DFT results

* NaPbTiRuO₆ (F4̄3m): r2SCAN+rVV10 net magnetization 0.00 T
* SrAgAs (P63/mmc): DD-RSH-CAM with spin-orbit coupling calculated energy gap 0.34 eV
* W₃S₁₄ (C2), non-spin-polarized: r2SCAN+rVV10 E_f -0.43 eV atom⁻¹
* CoNiGa2 (Fm-3m), no spin: r2SCAN atomic volume 11.7 Å³ per atom
* ScMnNi₂Sb₂ (I4̄2d): r2SCAN E_f -0.64 eV atom⁻¹
* NaVF₆ (Fm3̄m): PBE atomic volume 17.7 Å³ per atom
* Cs₂CoI₄ (Pnma): r2SCAN net magnetization 0.00 μ_B/atom
* LaEuCo2O6 (Pmn21): r2SCAN K_0 188 GPa
* lithium manganese(III) oxide (C2/c): r2SCAN net magnetization 0.00 μ_B/atom
* FeCrTeO₆ (P4₂nm): r2SCAN+U E_f -1.71 eV atom⁻¹
* TlFe3(SO4)2(OH)6 (R-3m): r2SCAN E_f -1.38 eV atom⁻¹
* Ba₃Ir(CN)₃ (P6₃/m): HSE06 calculated energy gap 1.14 eV
* EuRh₂Be₂ (I4/mmm): r2SCAN net magnetization 0.00 μ_B/atom
* Cs₂PaTaO₆ (Fm3̄m): r2SCAN E_f -2.98 eV atom⁻¹
* Sn₂OICl (Cmme): r2SCAN+rVV10 net magnetization 0.00 μ_B/atom
* SbCl5·H2O (P1): r2SCAN+D4 calculated E_g^dir 3.22 eV
* RbKO (Pnma): HSE06 calculated energy gap 3.75 eV
* PrAg₅Zn (I4̄m2): r2SCAN (remark: 4f moments left out) net magnetization 0.00 μ_B/atom
* KTlI₂ (I4/mmm): r2SCAN atomic volume 49.5 Å³ per atom
* CsNa₃Th₂F₁₂ (R3): r2SCAN atomic volume 16.4 Å³ per atom
* Li₃PtPb (P6̄): r2SCAN atomic volume 18.6 Å³ per atom
* K5As2O4(N3)3 (Cm): LDA E_f -0.88 eV atom⁻¹
* NaHS (P4/nmm): PBE calculated energy gap 2.90 eV
* NiBeGa2 (P4mm): r2SCAN theoretical density 6.78 g/cc, cohesion energy 3.56 eV atom⁻¹, total DOS at the Fermi energy 0.41 per eV per atom
* CsVBr₃ (P6₃/mmc): PBE atomic volume 33.2 Å³ per atom; vs measured: volume 31.36 Å³/atom (diffraction)
* Cr5Ir2Si (Pmm2): PBE K_0 265 GPa
* Fe₂OCl₄ (P1̄): r2SCANh calculated E_g^dir 3.03 eV, theoretical density 2.45 g/cc
* palladium phosphide sulfide (Pbcn): r2SCAN+rVV10 E_f -0.51 eV atom⁻¹
* 12R-Ba₄CeMn₃O₁₂: r2SCAN+U maximum atomic magnetic moment μ_max 2.55 μB, net magnetization 0.00 T, ferromagnetic stabilization energy relative to the lowest competing magnetic order -28 meV per magnetic atom
* copper(III) fluoride (Pm3̄m): r2SCAN E_f -1.61 eV atom⁻¹
* ZrNbAl (Pnma): r2SCAN theoretical density 6.06 g/cc, cohesion energy 5.54 eV atom⁻¹, total DOS at the Fermi energy 0.84 per eV per atom
* PdAu₂Bi₃ (Cmcm): r2SCAN calculated energy gap 0.00 eV